Simulation summary

PBEsol predicts that K2FeRuO6 (space group R3m) (-1% uniaxial strain along [0001]) has a V/N of 13.3 Å3/atom.
r2SCAN predicts that SrAuAs (space group P-6m2) (+2.4% biaxial strain in the (0001) plane, other dimensions held) has a DOS within ~0.2 eV of E_F of 0.151 states/eV per atom, an average Fermi velocity of 3.777 10⁵ m/s, an E_strain of 16.24 meV/atom and a mean in-plane normal stress in the tension-positive convention of 4.160 GPa.
r²SCAN+rVV10 gives BeMg₇S₆Se₂ (space group P3m1) a hole effective mass (harmonic mean over directions) of 0.722 mₑ.
LDA gives ScLiO₂ (space group P6₃/mmc) (remark: without LO-TO splitting) a highest optical phonon frequency at Γ of 954 cm-1.
BLYP gives MgHg₂Te₃ (space group P3̄m1) (on the lattice of CdHg2Te3) a DOS within ~0.2 eV of E_F of 0.613 states/eV per atom.
PET-OMAD-S (machine-learned potential) gives PdIn2Br4Cl2 (space group I4/mmm) a formation energy from the elements of -0.61 eV per atom.
HSE06+D3(BJ) predicts that C₁₀H₁₀Cl₄N₂Zn (space group P2₁/c) (remark: doubtful: the cell isn't fully relaxed) has a calculated smallest direct gap of 3.432 eV and a hole effective mass (harmonic mean over directions) of 4.398 mₑ.
HSE06 predicts that C₃H₉Br₂IS (space group C2/c) (at 4 GPa) has a volumetric change of -28.62 %.
r²SCAN+SOC gives Hf₂VS₂Se₄ (space group Cm) a net magnetic moment μ of 0.13 μ_B/atom.
SevenNet-l3i5 (machine-learned potential) gives Au3Cu (space group Pmmn) (-1.6% biaxial strain in the (001) plane) a V/N of 16.6 Å3/atom. Experimentally, unstrained Au3Cu (Pm-3m) has a volume of 17.07 Å³/atom (diffraction).
ωB97X gives LaY₄ScO₉ (space group Cm) a calculated smallest direct gap of 10.65 eV.
PBEsol predicts that orthorhombic AgCNS (+2% uniaxial strain along [001], other dimensions held) has an average electron effective mass of 0.62 mₑ.
PBEsol predicts that Li₃AgSc₄Se₈ (space group P3̄m1) (on the lattice of Li3AgLu4Se8) has a bulk modulus B_0 of 40 GPa.
r2SCAN predicts that Ba₂CaRuSe₆ (space group I4/m) has a lattice parameter a of 6.767 angstrom, a c-axis lattice parameter of 12.08 angstrom, a volumetric mass density of 5.340 g cm⁻³, an average nearest-neighbour interatomic distance of 2.737 angstrom, a smallest first-neighbour distance of calcium of 2.817 angstrom and a d_max from Ca to its first coordination shell of 2.817 angstrom.
LDA gives RuIrCuZn (space group F4̄3m) a calculated band-gap energy of 0.00 eV.
PBEsol gives NbCo₂ (space group P6₃/mmc) (+0.8% biaxial strain in the (0001) plane) a strain along the (0001) plane normal of -0.600 %.
MACE-MPA-0 (machine-learned potential) gives PbSnBi₂ (space group Fm3̄m) an elastic stiffness c11 of 40.89 GPa, an elastic stiffness c12 of 54.23 GPa and an elastic stiffness c44 of 20.73 GPa.
HSE06 gives Li₃Ba₂SrAsSb₂ (space group Amm2) a calculated smallest direct gap of 1.466 eV.
PBEsol gives W4Nb5 (space group P-3m1) a bulk modulus B_0 of 240 GPa.
r²SCAN0 predicts that ordered W₀.₅Mo₀.₅O₃ (space group R3m) (-0.5% biaxial strain in the (0001) plane) has a calculated band-gap energy of 4.31 eV.
rev-vdW-DF2 gives YCu₂P₂Te₂O₄ (space group I4/mmm) a V/N of 15.7 Å3/atom.
LDA predicts that double perovskite Cs₂NaYBr₆ has a calculated band-gap energy of 4.05 eV.
LDA gives ordered Hf₀.₅Ti₁.₅BiP (space group P3m1) a calculated band-gap energy of 0.00 eV.
PBEsol+DMFT gives V2MoO6 (space group P-31m) (+3.6% biaxial strain in the (0001) plane, other dimensions held) a highest long-lived on-site d-electron moment in the paramagnetic (PM) phase of 1.815 Bohr magnetons and a largest unscreened (instantaneous) d-shell local moment of 2.132 Bohr magnetons.
r2SCAN gives Sc3RhCu2Al3 (space group P-62m) a DOS within ~0.2 eV of E_F of 0.758 states/eV per atom.
PBEsol predicts that Na₂TeF₆ (space group P3̄1c) has a threshold energy for strong absorption (10 per micrometer) of 4.026 eV, a reflectance at 589 nm of 6.786 %, a refractive index at 589 nm of 1.705, an optical extinction coefficient at a wavelength of 589 nm of 0.000, a refractive index at 193 nm of 1.690 and an optical extinction coefficient at a wavelength of 193 nm of 0.087.
r2SCAN predicts that CoPtNi6Si8 (space group Pm) has a formation energy from the elements of -0.50 eV per atom.
PBEsol gives Ag₂S (silver sulfide) (space group Cmcm) an average electron effective mass of 0.25 mₑ. In experiments on Ag2S (β), the electron mass is 0.23 m_e.
HSE06 predicts that AgAlGeS₄ (space group P1) has a calculated band-gap energy of 1.21 eV.
PET-OMat-S (machine-learned potential) gives Al₇P₂As₃N₂ (space group R3m) an elastic stiffness c44 of 34.68 GPa, an isotropic Poisson ratio (VRH) of 0.348, a Vickers hardness predicted by an empirical model of 4.285 GPa, a polycrystalline P-wave velocity of 6.184 km s⁻¹, a polycrystalline transverse sound velocity of 2.989 km s⁻¹ and an elastic Debye temperature θ_D of 376.1 K.
r2SCAN gives Ruddlesden–Popper Sr₃V₂O₇ (+3.6% uniaxial strain along [100]) a net magnetic moment μ of 0.17 μ_B/atom.
rev-vdW-DF2 gives V3S2Te4 (space group P3m1) (no spin) a DOS within ~0.4 eV of E_F of 0.936 states/eV per atom and an energy relative to the solution obtained from ferromagnetic initial spins of 21.58 meV per V atom.